- monoclinic C7H6Cl4N2O2 [No. 9], at p = 8 GPa: r2SCAN+D3(BJ) volume 10.1 Å³/atom [measured: C7H6Cl4N2O2 (Cc) at ambient pressure: volume = 13.28 Å³/atom (295 K, diffraction)]
- rhombohedral As4 In7 P1 Sb2 [No. 160]: GGA-PBEsol volume 29.5 Å³/atom